First-principles data

At the PBEsol+U level, orthorhombic KLaTi2O6 (Imm2) shows a calculated min. direct gap of 2.530 eV. At the HSE06 level, monoclinic Cd2Si2PSbAs2 (C2) (uniaxial strain ∥ [010]: +2%) shows a calculated energy band gap of 1.20 eV. At the PET-OMAD-S (machine-learned potential) level, rhombohedral YIn (R-3m) shows a G_Hill of 22.86 GPa, an E_VRH of 60.74 GPa, a frequency of the highest optical mode at Γ in the computed cell of 162.0 cm^-1, a ν (Hill average) of 0.328, an isotropic aggregate V_P of 3.668 km s⁻¹ and a polycrystalline transverse sound velocity of 1.854 km s⁻¹. At the HSE06 level, tetragonal CaAg2SnSe4 (I-4) (remark: doubtful) shows a directional harmonic mean hole mass ⟨1/m_h*⟩⁻¹ of 0.540 m0. At the HSE06 level, Al4NP2Sb (P-4m2) (-1.6% biaxial strain in the (110) plane) shows an ε_zz (z normal to the (110) plane) of 1.262 %. At the PBEsol on HSE06 bands with spin–orbit coupling level, tetragonal GaBP2 (P-4m2) shows a direction-averaged μ_e at room temperature of 1308 cm² V⁻¹ s⁻¹, a μ_n (∥ c, T = 300 K) of 1951 cm² V⁻¹ s⁻¹, a μ_n (⊥ stress, avg., 300 K) of 1469 cm² V⁻¹ s⁻¹, a hole mobility at room temperature averaged over x, y and z of 724.8 cm² V⁻¹ s⁻¹, a hole mobility perpendicular to the c axis at room temperature of 683.0 cm² V⁻¹ s⁻¹ and a hole mobility parallel to the applied stress at room temperature of 683.0 cm² V⁻¹ s⁻¹. At the PET-MAD-S 1.6 (machine-learned potential) level, ZrNb2W3 (P4/mmm) (on the lattice of MoNb2W3) (remark: without LO-TO splitting) shows a highest phonon wavenumber at q = 0 (without LO–TO splitting) of 236 cm^-1. According to PET-OMat-S (machine-learned potential), tetragonal Hf2VAu (P4/mmm) has a bulk elastic modulus of 126 GPa. According to r²SCAN, tetragonal HfZrCu (I4mm) has a basal-plane resistivity due to electron-phonon scattering at room temperature of 28.57 μΩ cm, a c-axis resistivity due to electron-phonon scattering at room temperature of 41.46 μΩ cm, a λ of 0.387 and an electronic mean free path at room temperature of 6.635 nm. According to PET-OMat-S (machine-learned potential), tetragonal Co4Zn (I4/m) (external pressure of 8 GPa) has a frequency of the lowest Γ-point optical mode (negative values denote imaginary frequencies) of 185.5 cm^-1. According to HISS, cubic RuRhCdSn (F-43m) has a frequency of the lowest Γ-point optical mode (negative values denote imaginary frequencies) of 177.9 cm^-1. According to PBEsol, Ba2CN2Br2 (C2/m) (remark: doubtful) has a directional harmonic mean hole mass ⟨1/m_h*⟩⁻¹ of 2.037 m0. According to rVV10, MoIrSi (Imma) (remark: doubtful: it includes the strain energy of another functional's geometry) has a heat of formation of -0.19 eV atom⁻¹. According to PBEsol+D3(BJ), cubic Sr4BrCl7 (P-43m) has an effective mass of electrons of 0.37 m0. According to r²SCAN, cubic BeCd3S4 (P-43m) has a directionally averaged lattice thermal conductivity κ_L at room temperature of 7.915 W/m-K and a mean κ_lat of the monoisotopic crystal at room temperature of 8.219 W/m-K. At the r²SCAN level, cubic Ti3Sn (Pm-3n) shows an atomic volume of 17.9 Å³/atom. At the PBEsol level, orthorhombic TaPd2 (Immm) (uniaxial strain ∥ [001]: -0.75%) shows an atomic volume of 15.2 Å³/atom. As measured, unstrained TaPd2 (Immm) has a volume of 15.36 Å³/atom (diffraction). At the PBEsol level, orthorhombic MnC4 (Pnnm) (in the MnB4 lattice) shows a nearest-neighbor distance averaged over all atoms of 1.470 angstrom and an average distance from the C site to the atoms in its nearest-neighbour shell of 1.827 angstrom. According to PBEsol, Zr6CN5 (R32) has a heat of formation of -1.32 eV atom⁻¹. According to LDA, orthorhombic K2CaCdBiSb (I2_12_12_1) (remark: doubtful) has a directional harmonic mean hole mass ⟨1/m_h*⟩⁻¹ of 0.226 m0. At the MACE-MPA-0 (machine-learned potential) level, Zn3Ru (P63/mmc) (remark: without LO-TO splitting) shows a highest phonon wavenumber at q = 0 (without LO–TO splitting) of 206 cm^-1. At the WC level, cubic Mg6Al2N (Fm-3m) (in the Mg6In2N lattice) shows a density of states within about 0.2 eV of the Fermi energy of 0.456 states/eV per atom. According to PBEsol, orthorhombic Li2GeSe2Te (Imm2) has a calculated min. direct gap of 1.180 eV. According to PBEsol, K2PdCl3Br (Amm2) has a frequency of the highest optical mode at Γ in the computed cell of 333.6 cm^-1.